Simulation summary

- ZrSnSe4 (space group P2/m): rev-vdW-DF2 heat of formation -0.78 eV per atom
- La4As3Sb (space group Cmmm): GGA-PBEsol heat of formation -1.45 eV per atom
- TmLa2O4I (space group P4/mmm): r²SCAN highest spin moment of any atom 1.922 Bohr magnetons
- SrMg2Ti2O7 (space group Imm2), -3% uniaxial strain along [100], other dimensions held: GGA-PBEsol lowest optical-branch frequency at the BZ center (negative for an imaginary mode) 101.5 cm^-1, mean clamped-ion dielectric constant 5.029, orientationally averaged refractive index in the long-wavelength limit 2.243
- Ti4CN2 (space group I4/mmm): optB86b-vdW mean density of states in a window of roughly ±0.2 eV centred on E_F 0.620 states/eV per atom
- NaTlCdTe2 (space group C2/m): rev-vdW-DF2 (remark: doubtful: it includes the strain energy of another functional's geometry) heat of formation -0.51 eV per atom
- Cu5S4Te (space group R3m): MACE-MPA-0 (machine-learned potential) elastic stiffness constant C44 15.74 GPa, Poisson's ratio ν_H in the Hill approximation 0.380, longitudinal sound speed in the polycrystalline material 4.300 km s⁻¹, transverse wave speed c_T in a polycrystalline solid 1.890 km s⁻¹, Debye temperature from elastic constants 236.8 K
- MgCd2S2Se (space group I-4m2): HSE calculated smallest valence-to-conduction band gap at the same k-point 2.397 eV
- Ba5Se4Te (space group I4/m), on the lattice of Sr5Se4Te: GGA-PBEsol (remark: without LO-TO splitting) highest Γ-point phonon frequency 180 cm^-1
- ScZn2SbO6 (space group R3), +2.4% uniaxial strain along [0001]: LDA E(ε) − E(0) 3.734 meV atom⁻¹, axial stress under uniaxial loading (tensile positive) 4.640 GPa
- chalcopyrite AgAlSe2, at 2 GPa: r²SCAN volume change -3.103 %
- PbSn4Se5 (space group R-3m): GGA-PBEsol G_H 31.87 GPa, Young's modulus (Voigt–Reuss–Hill average) 80.22 GPa, elastic stiffness constant C11 96.06 GPa, elastic stiffness constant C12 26.85 GPa, elastic stiffness constant C13 43.08 GPa, elastic stiffness constant C33 80.06 GPa
- wolframite NiWO4: PBEsol0 (remark: not the ground state) calculated band gap E_g 4.17 eV; vs experimental value: band gap = 2.97 eV (wolframite)
- WZrGe2 (space group P-6m2): PET-OMAD-S (machine-learned potential) (remark: doubtful: it relaxed to a cell whose proportions differ from the given one's by over 8%) atomic volume 17.4 Å³ per atom
- YGaN2 (space group I-42d): LDA (remark: doubtful: it includes the strain energy of another functional's geometry) heat of formation -1.37 eV per atom
- VIr3 (space group Pm-3m), +3% uniaxial strain along [001], other dimensions held: r²SCAN lowest optical-branch frequency at the BZ center (negative for an imaginary mode) 77.40 cm^-1
- MgZn4Se5 (space group I-4): LDA lowest optical-branch frequency at the BZ center (negative for an imaginary mode) 66.20 cm^-1
- In6PAs4Sb (space group P3m1): LAK heat of formation -0.40 eV per atom
- HgZn3Se2Te2 (space group Cm): r²SCAN directional harmonic mean hole mass ⟨1/m_h*⟩⁻¹ 0.208 m₀
- NiSi2 (space group Fm-3m), +2% biaxial strain in the (001) plane: r2SCAN+rVV10 mean density of states in a window of roughly ±0.2 eV centred on E_F 0.273 states/eV per atom, ⟨v_F⟩ 6.566 10⁵ m/s, direction-averaged Drude plasma frequency 5.398 eV, unscreened plasma energy in the basal plane 5.538 eV, Drude plasma energy ħω_p along the c axis 5.106 eV, (ρλ)_avg over directions 13.81 10⁻¹⁶ Ω m²; vs experimental value: unstrained NiSi2 (Fm-3m): plasma energy = 4.6 eV
- HfZr2Nb6Mo3 (space group Cmmm): GGA-PBEsol atomic volume 17.9 Å³ per atom
- NbWRhAl (space group P4mm): OFR2 mean density of states in a window of roughly ±0.2 eV centred on E_F 0.768 states/eV per atom, ⟨v_F⟩ 3.107 10⁵ m/s
- Na2HfSO6 (space group R-3): MS1 calculated smallest valence-to-conduction band gap at the same k-point 3.615 eV
- MgZn4S3Te2 (space group Cm): r²SCAN average electron effective mass 0.18 m₀